Simulation summary

Crystal & Space group & System & Theory & Remark & Theoretical largest eigenvalue gap in the neighborhood of the Fermi level [eV] & Theoretical energy gap between occupied and unoccupied states [eV] & lab value \\
\hline
SnPSe3 & P21/c & Bi substituting for Se (site 2 of 3), 1 in 24 & r2SCAN+rVV10 & - & 1.031 & 0.000 & undoped SnPSe3 (P21/c): band gap = 1.73 eV (single crystal) \\
ordered ZnS₀.₇₅Te₀.₂₅ & Amm2 & neutral sulfur-site vacancy (VS) (site 1 of 2), 32-atom simulation cell & HSE06 hybrid DFT & - & 1.831 & 1.831 & - \\
Zn₄Mg₂S₅Te & P3 & neutral zinc-on-magnesium antisite defect (ZnMg) (4-fold site), 36-atom simulation cell & r2SCAN meta-GGA & - & 2.771 & 2.771 & - \\
ZnCdMgO₃ & P2/m & gallium atom occupying a zinc lattice site (GaZn) (site 2 of 2), 25% Ga doping & LAK & - & 1.256 & 0.000 & - \\
chalcopyrite zinc tin diarsenide & I4̄2d & indium atom occupying a zinc lattice site (InZn), 1 out of 8 & TASK & - & 0.607 & 0.000 & undoped ZnSnAs2 (chalcopyrite, I-42d): band gap = 0.73 eV (300 K) \\
ScAl4N5 & Cm & - & mTASK & - & 4.344 & 4.344 & Sc0.20Al0.80N (wurtzite, P63mc): band gap = 5.4 eV (film, optical absorption) \\
Mo₂VCsO₈ & P3̄ & tungsten atom occupying a molybdenum lattice site (W_Mo), 1 out of 6 & HSE06 hybrid DFT & doubtful: the cells may differ in a second way, such as a distortion that only some of them made, so their differences needn't come from the stated change & 2.433 & 2.433 & - \\
In₃Sc₃YN₇ & Cm & - & r2SCAN meta-GGA & - & 1.787 & 1.787 & - \\
Hf₂PbBaO₆ & Amm2 & niobium atom occupying a hafnium lattice site (NbHf), 1 out of 6 & HSE06 hybrid DFT & - & 4.178 & 0.000 & - \\
ZnBeSe₂ & P4̄m2 & neutral native beryllium interstitial (Beᵢ), 32-atom simulation cell & HSE06 hybrid DFT & - & 1.532 & 1.153 & - \\
BaCu$_2$O$_2$ & No. 141 & boron on the copper site, 1/12 substitution & N12-SX & - & 1.720 & 1.720 & - \\
platinous sulfide (PtS) & P4₂/m & - & B1WC & - & 1.186 & 1.186 & PtS (tetragonal, B17, P42/mmc): band gap = 0.64 eV (polycrystal, thermal gap, p-type) \\
Ga₇PAs₄Sb₂ & C2 & neutral antimony-site vacancy (VSb) (site 1 of 2), 28-atom simulation cell & HSE06 hybrid DFT & - & 0.389 & 0.000 & - \\
ordered Cd₀.₂₅Hg₀.₅Zn₀.₂₅Te & P4̄m2 & - & GW (G0W0 from r2SCAN) & - & 0.632 & 0.632 & - \\
Al₃Ru & P4₂/mnm & boron atom occupying an aluminum lattice site (BAl) (9-fold site), 1 out of 24 & HSE06 hybrid DFT & - & 0.282 & 0.282 & - \\
Ga₅In₂PAs₆ & Cm & - & r2SCAN meta-GGA & - & 0.356 & 0.356 & - \\